Benchmark for KW3Cl9 (P-31m)

Volume
- calculated, r²SCAN+U: 25.93 Å³/atom
- lab: 24.47 Å³/atom (293 K, diffraction)